## CrRh2Sn [I4/mmm], -1% uniaxial strain along [110]
PBEsol results
mean atomic volume: 15 Å^3/atom

## PdNiGa2 [P4/mmm, tetragonal]
r²SCAN results
product of resistivity and electron mean free path in the ab plane: 7.923 10⁻¹⁶ Ω m²
ρ0 × λ (∥ c): 8.758 10⁻¹⁶ Ω m²

## SrAuSF [P4/nmm]
r²SCAN results
effective mass of electrons: 0.35 m_e

## CuC2N2S2 [C2/m, monoclinic]
r2SCAN+rVV10 results
E_f: 0.2 eV atom⁻¹

## ScS [P63/mmc]
PBEsol results
density of electronic states g(E) within roughly 0.2 eV on either side of the Fermi level: 0.600 states/eV per atom
average Fermi velocity: 4.029 10⁵ m/s

## PtNiGeSi [Pmm2, orthorhombic], under 5 GPa pressure
LDA results
mean atomic volume: 13 Å^3/atom

## Ru2IrAg [Pmmm]
PBEsol results
incompressibility: 248 GPa

## WRu2Ni [P4/mmm, tetragonal], under uniaxial strain of -1% in the [001] direction
r2SCAN-L results
density of electronic states g(E) within roughly 0.2 eV on either side of the Fermi level: 0.601 states/eV per atom
average Fermi velocity: 4.520 10⁵ m/s
E_strain: 1.023 meV per atom
longitudinal stress in uniaxial tension (+) or compression (−): -2.200 GPa

## ZrSe2 [R-3m, rhombohedral]
HISS results
computed lowest direct bandgap: 2.238 eV
measured: ZrSe2 (P-3m1): smallest direct gap 1.61 eV

## InTe [P-6m2, hexagonal]
PET-OMAD-S+D3(BJ) (machine-learned potential) results
mean phonon thermal conductivity κph at a temperature of 300 K: 2.778 W/m-K
basal-plane (⊥ c) lattice thermal conductivity at T = 300 K: 3.439 W/m-K
c-axis component of the lattice thermal conductivity tensor at 300 K: 1.455 W/m-K
average κL at 300 K (isotopically pure): 2.804 W/m-K
measured: InTe (I4/mcm): thermal conductivity 0.5 W/(m K) (300 K, lattice part, approximate), thermal conductivity 1 W/(m K) (300 K), thermal conductivity 1.2 W/(m K) (single crystal, along c, 300 K, less the electrons' part, PPMS thermal transport option)

## Au4PdIn [C2/m, monoclinic]
r2SCAN+SOC results
mean atomic volume: 17 Å^3/atom

## MgCu2SiSeTe3 [Cm, monoclinic]
PBEsol results
remark: without LO-TO splitting
maximum zone-center phonon frequency (no LO-TO splitting): 366 cm^-1

## TiPtGe [P6_3/mmc, hexagonal]
PBEsol results
incompressibility: 183 GPa

## MoCu3 [P6_3/mmc, hexagonal]
r²SCAN results
density of electronic states g(E) within roughly 0.2 eV on either side of the Fermi level: 0.731 states/eV per atom

## RbAgBr2 [R-3m, rhombohedral], at the lattice parameters of RbKBr2
GW (G₀W₀@r2SCAN) results
computed E_gap: 4.2 eV

## K2Na2GeO4 [C2/m, monoclinic], at the lattice parameters of K2Na2SnO4
r2SCAN+D3(BJ) results
remark: doubtful
mean high-frequency relative permittivity: 3.458
direction-averaged n(0): 1.859

## B2PAs [Pmc21], +2.4% biaxial strain in the (001) plane
r²SCAN results
mean atomic volume: 13 Å^3/atom

## C15 YNi2
PBEsol results
density of electronic states g(E) within roughly 0.2 eV on either side of the Fermi level: 0.527 states/eV per atom

## Hf2NiSn3 [R-3m, rhombohedral], at the lattice parameters of Hf2NiAl3
r²SCAN results
lowest zone-center optical phonon frequency (negative if imaginary): -42.62 cm^-1

## Y2RhPd [Fm-3m]
PBEsol results
E_f: -0.8 eV atom⁻¹

## CN [Pnnm, orthorhombic], (010) in-plane biaxial strain of +1%
PBEsol results
lowest zone-center optical phonon frequency (negative if imaginary): 268.9 cm^-1
mean phonon thermal conductivity κph at a temperature of 300 K: 446.4 W/m-K
average κL at 300 K (isotopically pure): 455.9 W/m-K

## Ca2MgSe3 [Immm, orthorhombic]
PBEsol results
direction-averaged hole mass mh (harmonic mean): 0.375 m_e
arithmetic mean of the Voigt and Reuss shear moduli: 35.21 GPa
Young's modulus (Voigt–Reuss–Hill average): 87.15 GPa
VRH Poisson's ratio: 0.238
isotropic aggregate VP: 5.059 km/s

## TiMoNiAl [F-43m, cubic]
r²SCAN results
ρ: 6.824 g/cc
mean nearest-neighbour (NN) spacing: 2.627 Å
length of lattice vector a: 6.068 Å
mean bond length between the Mo site and its 8 nearest neighbours: 2.627 Å

## AuSbSe2 [R-3m, rhombohedral]
PET-OMat-S (machine-learned potential) results
elastic tensor component C11: 87.51 GPa
elastic tensor component C12: 65.04 GPa
elastic tensor component C13: 53.74 GPa
elastic tensor component C33: 74.40 GPa
elastic tensor component C44: -2.19 GPa

## V3In [Pm-3n, cubic]
MACE-MPA-0 (machine-learned potential) results
remark: doubtful: the cell is unstable against strain in DFT
isotropic aggregate VP: 5.143 km/s
polycrystalline shear wave velocity: 2.089 km/s
Debye temperature (elastic): 283.9 K

## InGa3N3Sb [P3m1, trigonal]
r2SCAN+SOC results
computed E_gap: 0.0 eV

## V2GaC [P6_3/mmc, hexagonal]
optB86b-vdW results
computed E_gap: 0.0 eV

## WPt2 [Immm], +3% biaxial strain in the (001) plane, other dimensions held
HSE12 results
density of electronic states g(E) within roughly 0.2 eV on either side of the Fermi level: 0.395 states/eV per atom
average Fermi velocity: 7.371 10⁵ m/s
E_strain: 60.60 meV per atom
direction-averaged in-plane stress σip (positive for tension): 19.94 GPa

## CdAlGaSe3Te [P1, triclinic], (100) plane strained biaxially by +3%, remaining dimensions unchanged
r2SCAN+SOC results
E_strain: 13.19 meV per atom
direction-averaged in-plane stress σip (positive for tension): 2.364 GPa

## BeHgZnTe3 [Imm2, orthorhombic]
PBEsol+D3 results
mean atomic volume: 27 Å^3/atom

## SrHfF6 [Fm-3m, cubic]
r²SCAN results
remark: without LO-TO splitting
maximum zone-center phonon frequency (no LO-TO splitting): 629 cm^-1

## ScInO [R-3m]
HSE06 results
computed E_gap: 0.0 eV